[PET-OMAD-S (machine-learned potential)] intermetallic Zr2Ir2InAl (P-6m2, #187): lowest optical phonon at the zone centre (negative if imaginary) = 37.18 cm⁻¹
[BEEF-vdW] Cd5Pb2SeTe6 (R3m, #160): density of states within about 0.4 eV of the Fermi level = 0.337 states/eV per atom
[rVV10] C6Cl2N2S4 (P21/c, #14), pressure: 2 GPa: mean electron mass = 1.12 electron masses
[PET-MAD-S 1.6 (machine-learned potential)] Rb3CsP2F10 (Pmm2, #25): volume = 19.3 Å³ per atom
[PET-OMat-S (machine-learned potential)] CdBeZn2S4 (cadmium beryllium zinc sulfide) (I-42m, #121): elastic constant C44 = 45.18 GPa, Poisson's ratio (Hill average) = 0.291, longitudinal speed of sound in a polycrystal = 5.360 km/s, transverse speed of sound in a polycrystal = 2.909 km/s, elastic Debye temperature = 357.2 K
[r2SCAN] intermetallic TaRuCoGa (P4/nmm, #129): density of states within about 0.4 eV of the Fermi level = 0.443 states/eV per atom
[r2SCAN] La2MgSiSe6 (R-3, #148): volume = 24.5 Å³ per atom
[WC] V2GaO6 (C2/m) (remark: doubtful: it includes the strain energy of another functional's geometry): energy of formation = -2.17 eV per atom
[PBEsol] InNa2BO4 (I-4, #82): energy of formation = -1.90 eV per atom
[PBEsol] PuCu2Si2 (I4/mmm): density of states within about 0.4 eV of the Fermi level = 1.353 states/eV per atom, largest spin moment on one atom = 4.806 μB
[SevenNet-l3i5 (machine-learned potential)] PbMnSb2O8 (Cmmm, #65): shear modulus (Hill average) = 57.65 GPa, Young's modulus (Hill average) = 151.7 GPa, Poisson's ratio (Hill average) = 0.316, longitudinal speed of sound in a polycrystal = 5.640 km/s, transverse speed of sound in a polycrystal = 2.927 km/s, elastic Debye temperature = 414.4 K
[SevenNet-0 (machine-learned potential)] FeSrBaSbO6 (F-43m, #216): shear modulus (Hill average) = 82.47 GPa, Young's modulus (Hill average) = 207.2 GPa, elastic constant C11 = 230.6 GPa, elastic constant C12 = 97.27 GPa, elastic constant C44 = 95.09 GPa, Poisson's ratio (Hill average) = 0.256
[PBEsol] Sc4In3N7 (scandium indium nitride) (I4/mmm, #139): mean electron mass = 0.29 electron masses
[SevenNet-0 (machine-learned potential)] fcc Rh, +2% biaxial (110) strain at constant perpendicular cell length: energy relative to the unstrained cell = 18.50 meV/atom, mean in-plane stress, positive in tension = 9.869 GPa
[TPSSh] Cu2ZnSnS4 (copper zinc tin sulfide) (I-4, #82): calculated smallest direct gap = 1.073 eV
[r2SCAN] intermetallic Sc3In5 (Cmmm, #65): lattice constant a = 8.895 Å, lattice constant b = 8.981 Å, lattice constant c = 4.509 Å, density = 6.535 g/cm³, mean distance to the nearest neighbour = 3.084 Å
[LDA+U] ZrCaN2O8 (P-3, #147): calculated band gap = 3.10 eV
[r2SCAN] BaAg2CuF8 (I-4): net moment = 0.08 μB per atom
[LDA] intermetallic LaCdIn2Al4 (P4/mmm, #123): density of states within about 0.2 eV of the Fermi level = 0.340 states/eV per atom
[vdW-DF-C09] CuMoF6 (copper molybdenum fluoride) (R-3, #148): density of states within about 0.2 eV of the Fermi level = 0.720 states/eV per atom, spin polarisation near the Fermi level = 100 %, largest spin moment on one atom = 1.030 μB
[HSE06] intermetallic YAu2Al (Fm-3m, #225): volume = 19.6 Å³ per atom
[TASK] LaH2Br (R-3m, #166): hole mass (harmonic mean over directions) = 0.584 m_e
[r2SCAN] SiSe2 (P21/c), -3% uniaxial strain along [010]: volume = 26.5 Å³ per atom [lab value: unstrained SiSe2 (Ibam): volume 28.25 Å³/atom (diffraction)]
[LDA] B2PN (Amm2, #38): mean electron mass = 0.41 electron masses